DFT results

r2SCAN+D3(BJ)-ATM run on tetragonal SrGaAlSe4 (P4/nbm), (1 0 0) face, slab thickness = 15.3 Å finished: electron affinity = 3.84 eV
r²SCAN run on tetragonal Mg2AgGaS4 (I-42m), (1 0 0) face, slab thickness = 8.5 Å finished: mean distance to the nearest neighbour = 2.301 Å, distance between the film's outermost nuclei = 8.777 Å, shortest distance between two atoms = 2.192 Å
GGA-PBEsol run on rhombohedral BaIrGa2 (R-3m), (11-20) face, slab thickness = 12.8 Å finished: density of states within about 0.2 eV of the Fermi level = 0.675 states/eV per atom
TASK run on Ta3NbV (C2/m), (010) surface, 9.1 Å film finished: density of states within about 0.2 eV of the Fermi level = 1.325 states/eV per atom
HISS run on tetragonal BaCrS2 (P4/nmm), (1 0 0) face, slab thickness = 9.1 Å (remark: doubtful) finished: calculated band gap = 1.46 eV
SevenNet-0 (machine-learned potential) run on hexagonal NbV2 (P63/mmc), hafnium on the vanadium site (6-fold site), on 1 of 24 sublattice sites finished: substitution energy = 0.89 eV
HSE run on TaTi2SiC4 (P3m1), (11-20) surface, 4.9 Å film (remark: doubtful: it includes the strain energy of another functional's geometry) finished: surface energy = 2.05 J/m²
PET-OMat-S (machine-learned potential) run on D03 Fe3Ga, chromium on the iron site (next to 8 Fe), on 1 of 24 sublattice sites finished: substitution energy = 0.53 eV
GFN1-xTB (tight binding) run on tetragonal Ge5C3 (I-42m) finished: calculated band gap = 0.56 eV
GGA-PBEsol run on Bi2In2Sb2Te9, Mg substituting for Bi in a sheet, 1 in 4 finished: lattice constant a = 4.225 Å, lattice constant b = 11.21 Å, height between the outermost atoms = 7.418 Å, mean distance from the doped site to its 6 nearest neighbours = 2.984 Å, change in area per atom = -1.787 %
r²SCAN run on orthorhombic Cs2SnBrCl3I2 (Fmm2) finished: formation energy = -1.55 eV per atom
r²SCAN run on Mg3Ir2Ag, (110) film, about 11 Å thick (on the ordered crystal's own axes), with Au for the outermost Ag finished: work function = 4.38 eV
r2SCAN+D3(BJ)+SOC run on trigonal HgZn2Se2Te (P3m1), neutral selenium-on-mercury antisite defect, 24 atoms per supercell, pure elements as reference (remark: doubtful: it includes the strain energy of another functional's geometry) finished: formation energy = 1.96 eV
SCAN run on monoclinic SnSi8C (Cm), (0 1 0) face, slab thickness = 5.6 Å finished: calculated band gap = 0.00 eV
LDA (VWN) run on Y2Zr2N3 (C2/m), (001) surface, 16.6 Å film finished: density of states within about 0.2 eV of the Fermi level = 0.573 states/eV per atom
LDA run on orthorhombic ordered W0.5Mo0.5S1.5Se0.5 (Imm2), bismuth on the molybdenum site (site 1 of 2), on 1 of 4 sublattice sites (remark: doubtful) finished: net spin moment of the cell = 0.084 μB, largest spin moment on one atom = 0.021 μB
SevenNet-0 (machine-learned potential) run on orthorhombic MnAu5Cu6 (Immm) finished: shear modulus (Hill average) = 28.38 GPa, Young's modulus (Hill average) = 79.34 GPa, Poisson's ratio (Hill average) = 0.398, longitudinal speed of sound in a polycrystal = 3.539 km/s, transverse speed of sound in a polycrystal = 1.458 km/s, elastic Debye temperature = 200.4 K
r²SCAN run on triclinic TaNb5AsP5 (P1), selenium on the arsenic site, on 1 of 4 sublattice sites finished: calculated gap between filled and empty levels = 0.000 eV
PBEsol+D3(BJ) run on rhombohedral Ca4Ga2Al (R-3m), (10-11) face, slab thickness = 4.4 Å finished: density of states within about 0.2 eV of the Fermi level = 1.135 states/eV per atom
LDA run on cubic Ni3In (Pm-3m), gallium on the indium site, on 1 of 8 sublattice sites finished: density of states within about 0.4 eV of the Fermi level = 1.214 states/eV per atom, spin polarisation near the Fermi level = -19.78 %, net spin moment of the cell = 4.606 μB, largest spin moment on one atom = 0.219 μB
vdW-DF2 run on monoclinic Sc6ZnSe5 (C2/m), neutral selenium vacancy (site 1 of 3), 36 atoms per supercell, pure elements as reference (remark: doubtful: it includes the strain energy of another functional's geometry) finished: formation energy = 3.74 eV
HSE run on cubic BaSi2 (P4332) finished: calculated widest gap near the Fermi level = 0.391 eV, calculated gap between filled and empty levels = 0.391 eV; vs experimental value: BaSi2 (orthorhombic, BaSi2 type, Pnma): band gap = 1.3 eV (300 K, indirect; one of two listed values)
MACE-MPA-0 (machine-learned potential) run on hexagonal ordered Hf0.25Zr0.5Ti0.25N (P-6m2) finished: bulk modulus = 245 GPa
BEEF-vdW run on tetragonal ordered W2.5Mo0.5Al (P-4m2) finished: density of states within about 0.4 eV of the Fermi level = 0.406 states/eV per atom
HSE run on chalcopyrite CuBS2, tin on the boron site, on 1 of 8 sublattice sites finished: calculated widest gap near the Fermi level = 1.357 eV, calculated gap between filled and empty levels = 0.000 eV; vs experimental value: CuBS2 (I-42d): optical gap = 3.61 eV (at an unstated temperature, by diffuse reflectance, on a powder)
HSE run on monoclinic Rb5H3Cl2 (C2/m), (1 0 0) face, slab thickness = 6.2 Å finished: ionization energy = 4.13 eV
r2SCAN+SOC run on orthorhombic SrCaAuAl (Amm2), (0 1 0) face, slab thickness = 8.7 Å (remark: doubtful: it includes the strain energy of another functional's geometry) finished: surface energy = 0.66 J/m²
GGA-PBEsol run on tetragonal CrMn2Ga (P4/mmm) (remark: doubtful) finished: lowest optical phonon at the zone centre (negative if imaginary) = 50.80 cm⁻¹
r²SCAN run on tetragonal VWGe4 (P4/mmm), (1 1 0) face, slab thickness = 4.6 Å (remark: doubtful) finished: density of states within about 0.2 eV of the Fermi level = 0.745 states/eV per atom
r²SCAN run on monoclinic ordered Ge0.8Si0.2 (C2/m) finished: lattice constant a = 13.18 Å, lattice constant b = 3.977 Å, lattice constant c = 9.735 Å, β of the conventional cell = 119.5 °
MACE-MPA-0 (machine-learned potential) run on triclinic Hf3MoC4 (P-1), nitrogen on the carbon site (next to 5 Hf and 1 Mo), on 1 of 16 sublattice sites finished: substitution energy = -1.98 eV
optB88-vdW run on trigonal Ba3Au2Zn2As4 (P-3m1), cadmium on the gold site, on 1 of 6 sublattice sites (remark: doubtful: it includes the strain energy of another functional's geometry) finished: substitution energy = 0.99 eV